{"compound": "ordered In0.5Al0.5Te", "space_group": "R-3m, No. 166", "method": "GGA-PBE", "mean atomic volume [Å3/atom]": 29.2}
{"compound": "NbMo", "space_group": "Cmmm", "system": "-3% biaxial strain in the (001) plane", "method": "LDA", "mean atomic volume [Å3/atom]": 15.5}
{"compound": "Hf2O8VW", "space_group": "Cmmm, No. 65", "method": "LDA", "mean atomic volume [Å3/atom]": 11.4}
{"compound": "C2ScTa", "space_group": "Fd-3m, No. 227", "method": "GGA-PBEsol", "mean atomic volume [Å3/atom]": 11.4}
{"compound": "AlSi2Ta", "space_group": "R3m, No. 160", "system": "at 8 GPa", "method": "PET-OMAD-S (machine-learned potential)", "remark": "doubtful: it relaxed to a cell whose proportions differ from the given one's by over 8%", "mean atomic volume [Å3/atom]": 15.8}
{"compound": "N2OZr2", "space_group": "I4/mmm, No. 139", "method": "GGA-PBE", "mean atomic volume [Å3/atom]": 18.0}
{"compound": "AsGaIn2Sb2", "space_group": "P3m1, No. 156", "method": "LDA", "mean atomic volume [Å3/atom]": 29.3}
{"compound": "Pb3Hg3S2Se4", "space_group": "P4mm", "method": "PET-OMat-S (machine-learned potential)", "mean atomic volume [Å3/atom]": 26.6}
{"compound": "CNb", "space_group": "P63/mmc, No. 194", "method": "PW91", "mean atomic volume [Å3/atom]": 13.1, "measured": "CNb (Fm-3m): volume = 11.16 Å³/atom (diffraction)"}
{"compound": "IrO4Ti", "space_group": "Cmmm, No. 65", "system": "-2% uniaxial strain along [001]", "method": "GGA-PBEsol", "mean atomic volume [Å3/atom]": 10.4}
{"compound": "InSc2", "space_group": "P63/mmc, No. 194", "method": "PET-MAD-S 1.6 (machine-learned potential)", "mean atomic volume [Å3/atom]": 23.1}
{"compound": "Cu2GeTe4Zn", "space_group": "I-42m, No. 121", "system": "-1.5% uniaxial strain along [001]", "method": "r²SCAN", "mean atomic volume [Å3/atom]": 27.1}
{"compound": "AsHgMg2P", "space_group": "P3m1, No. 156", "method": "LDA", "mean atomic volume [Å3/atom]": 20.2}
{"compound": "Al2O3", "space_group": "R3m, No. 160", "system": "+2.4% uniaxial strain along [0001]", "method": "PET-MAD-S 1.6+D3(BJ) (machine-learned potential)", "mean atomic volume [Å3/atom]": 9.1, "measured": "unstrained Al2O3 (R-3c): volume = 8.47 Å³/atom (diffraction)"}
{"compound": "wurtzite InP", "method": "PBEsol+D3(BJ)", "mean atomic volume [Å3/atom]": 24.6, "measured": "InP (F-43m): volume = 25.03 Å³/atom (diffraction)"}
{"compound": "Al4NiPt3", "space_group": "R3, No. 146", "system": "-2.4% biaxial strain in the (0001) plane", "method": "MACE-MPA-0 (machine-learned potential)", "mean atomic volume [Å3/atom]": 13.9}
{"compound": "zabuyelite (Li2CO3)", "space_group": "C2/c", "method": "PET-OMat-S (machine-learned potential)", "mean atomic volume [Å3/atom]": 10.1, "measured": "volume = 9.74 Å³/atom (diffraction)"}
{"compound": "Cd6HgTe7", "space_group": "R3m, No. 160", "method": "Stillinger-Weber (force field)", "mean atomic volume [Å3/atom]": 33.9}
{"compound": "Be3Ti", "space_group": "R-3m, No. 166", "system": "+0.8% uniaxial strain along [11-20]", "method": "CHGNet 0.3.0 (machine-learned potential)", "mean atomic volume [Å3/atom]": 10.3}
{"compound": "Hf2S8TiZr", "space_group": "I-42m, No. 121", "method": "GGA-PBEsol", "mean atomic volume [Å3/atom]": 19.7}
{"compound": "Ca5Ga2As6", "space_group": "Pbam", "system": "-1.2% biaxial strain in the (100) plane", "method": "GGA-PBEsol", "mean atomic volume [Å3/atom]": 23.0, "measured": "unstrained Ca5Ga2As6 (Pbam): volume = 23.90 Å³/atom (diffraction)"}
{"compound": "InO7ScZn4", "space_group": "P63/mmc, No. 194", "system": "+3% biaxial strain in the (0001) plane", "method": "r²SCAN", "mean atomic volume [Å3/atom]": 12.8}
{"compound": "wurtzite CSi", "system": "-2% uniaxial strain along [1-100]", "method": "PET-MAD-S 1.6+D3(BJ) (machine-learned potential)", "mean atomic volume [Å3/atom]": 10.1, "measured": "unstrained CSi (P63mc): volume = 10.34 Å³/atom (diffraction)"}
{"compound": "InLaPd", "space_group": "P-62m, No. 189", "method": "GGA-PBE", "mean atomic volume [Å3/atom]": 24.5}
{"compound": "AlAsInP", "space_group": "P3m1, No. 156", "method": "GGA-PBE", "mean atomic volume [Å3/atom]": 25.2}
{"compound": "MgZn4O5", "space_group": "P63mc", "method": "MACE-MPA-0 (machine-learned potential)", "mean atomic volume [Å3/atom]": 12.4}
{"compound": "AgAsClIn", "space_group": "I212121, No. 24", "system": "-1% biaxial strain in the (001) plane", "method": "GGA-PBEsol", "mean atomic volume [Å3/atom]": 27.0}
{"compound": "O5Pb2Sb2", "space_group": "P-3m1, No. 164", "method": "rev-vdW-DF2", "mean atomic volume [Å3/atom]": 16.6}
{"compound": "ordered Sc0.8In0.2N", "space_group": "R-3m, No. 166", "system": "-1.5% biaxial strain in the (0001) plane", "method": "PET-OMAD-S (machine-learned potential)", "mean atomic volume [Å3/atom]": 11.2}
{"compound": "GeN2Zn", "space_group": "P-6m2, No. 187", "system": "at 12 GPa", "method": "PBE+D3(BJ)", "mean atomic volume [Å3/atom]": 11.4, "measured": "GeN2Zn (Pna21) at ambient pressure: volume = 11.40 Å³/atom (diffraction)"}
{"compound": "ordered Zr0.5Ti0.5Se2", "space_group": "P-4m2, No. 115", "method": "MACE-MPA-0 (machine-learned potential)", "mean atomic volume [Å3/atom]": 22.7, "measured": "Zr0.5Ti0.5Se2 (P2/m): volume = 23.13 Å³/atom (diffraction)"}
{"compound": "Co7Fe8Ni", "space_group": "P4/mmm, No. 123", "system": "-1% biaxial strain in the (001) plane", "method": "GGA-PBE", "mean atomic volume [Å3/atom]": 11.4}